Crystal	Space group	experimental value	Method	Remark	Compression modulus [GPa]
PdPt5CoAl2	Fmm2	-	EAM (force field)	-	231
TaMoNb4W10	Amm2	-	PET-OMat-S (machine-learned potential)	-	253
Ti2Au3	P4/nmm	-	DFT (PBEsol)	-	171
AlGa3N3P	Pm	-	SevenNet-l3i5 (machine-learned potential)	-	119
LaAuSi	P-6m2	-	PET-OMat-S (machine-learned potential)	-	84
TiNb2Si5Ge	C2	-	DFT (r2SCAN)	-	168
Ca2WO5	C2	-	MACE-MPA-0 (machine-learned potential)	-	80
WMo2Cr	F-43m	-	MACE-MPA-0 (machine-learned potential)	-	327
LaFePtB2	F222	-	SevenNet-l3i5 (machine-learned potential)	-	114
Si3Ge2C3	C2	-	DFT (r2SCAN)	-	159
NaLiRaSnSe4	I-4	-	PET-MAD-S 1.6 (machine-learned potential)	-	29
Mg2HfGeO6	R3	-	SevenNet-0 (machine-learned potential)	-	147
Zn2CdHgTe2Se2	C2	-	Stillinger-Weber (force field)	-	59
Sr3AlO	Pm-3m	-	DFT (r2SCAN)	-	43
Ga3AlAs2Sb2	Amm2	-	MACE-MPA-0+D3(BJ) (machine-learned potential)	-	60
V6Cr4MoIn	Immm	-	DFT (PBEsol)	-	212
Pd5AuCu4	Amm2	-	DFT (PBEsol)	-	187
BaYNO	Pca2_1	-	SevenNet-0+D3(BJ) (machine-learned potential)	-	67
V2Au	Fmmm	-	DFT (r2SCAN)	-	197
Sr2Ir3Rh	R-3m	-	PET-MAD-S 1.6 (machine-learned potential)	-	141
Ag5Sn	C2/m	-	PET-OMat-S (machine-learned potential)	-	80
Y2TaNbSe8	C2	-	MACE-MPA-0 (machine-learned potential)	-	49
InGa7Al2As2Sb8	Pm	-	PET-OMat-S+D3(BJ) (machine-learned potential)	-	51
Y3Pd2Ga	P4/mmm	-	hybrid DFT (HSE06)	-	82
Hf3Ru2Pd	P4/mmm	-	DFT (PBEsol)	-	191
Ag2PbMnCl6	R-3	-	hybrid DFT (HSE06)	-	33
Ti3TaGa2C2	P3m1	-	DFT (PBEsol)	-	166
MgAlGaSnAs4	I-4	-	DFT (PBEsol)	-	61
FeB	Cmcm	FeB (Pnma): bulk modulus 248 GPa (powder, X-ray diffraction in a diamond anvil cell to 24 GPa)	DFT (PBEsol)	-	304
Mn4AlC2As	P-6m2	-	DFT (r2SCAN)	doubtful	121
Cs2NH5	Cm	-	DFT (r2SCAN)	-	9
MgHg3STe3	Amm2	-	DFT (r2SCAN)	-	42